{"compound": "MgAgZn₂", "space_group": "Cmmm", "method": "DFT-PBEsol", "average volume per atom [Å³ per atom]": 16.1}
{"compound": "Cs₂Li₂PtO₄", "space_group": "C2/m", "method": "DFT-PBEsol", "average volume per atom [Å³ per atom]": 14.1}
{"compound": "TiVGaAl", "space_group": "Pmmm", "method": "DFT-PBEsol", "average volume per atom [Å³ per atom]": 14.5}
{"compound": "CsPbInCl₆", "space_group": "P312", "system": "-1.6% [112̄0] uniaxial strain", "method": "MACE-MPA-0 (machine-learned potential)", "average volume per atom [Å³ per atom]": 39.5}
{"compound": "In₄S₂Te₃Se", "space_group": "P1", "system": "(010) plane strained biaxially by +1%", "method": "DFT-r2SCAN", "average volume per atom [Å³ per atom]": 33.3}
{"compound": "RbSi", "space_group": "P3m1", "method": "r2SCAN+D3(BJ)", "average volume per atom [Å³ per atom]": 36.2, "observed": "RbSi (P-43n): volume = 34.66 Å³/atom (293 K, diffraction)"}
{"compound": "Hf₂AgNi", "space_group": "Amm2", "method": "DFT-r2SCAN", "average volume per atom [Å³ per atom]": 18.0}
{"compound": "Li₂HfZn₃", "space_group": "P4/mmm", "method": "r2SCAN+SOC", "average volume per atom [Å³ per atom]": 15.4}
{"compound": "RuNi₂Cu", "space_group": "P6̄m2", "method": "DFT-HSE06", "average volume per atom [Å³ per atom]": 11.7}
{"compound": "Nb2O2IBr3", "space_group": "P1", "system": "+1% uniaxial strain along [010]", "method": "HSE06+D3(BJ)", "average volume per atom [Å³ per atom]": 23.0}
{"compound": "SrAgAl₂Si", "space_group": "Imm2", "method": "r2SCAN+D3(BJ)-ATM", "average volume per atom [Å³ per atom]": 20.5}
{"compound": "iron disilicide", "space_group": "I4/mcm", "method": "r2SCAN+rVV10", "remark": "not the ground state", "average volume per atom [Å³ per atom]": 12.1, "observed": "FeSi2 (P4/mmm): volume = 12.47 Å³/atom (diffraction)"}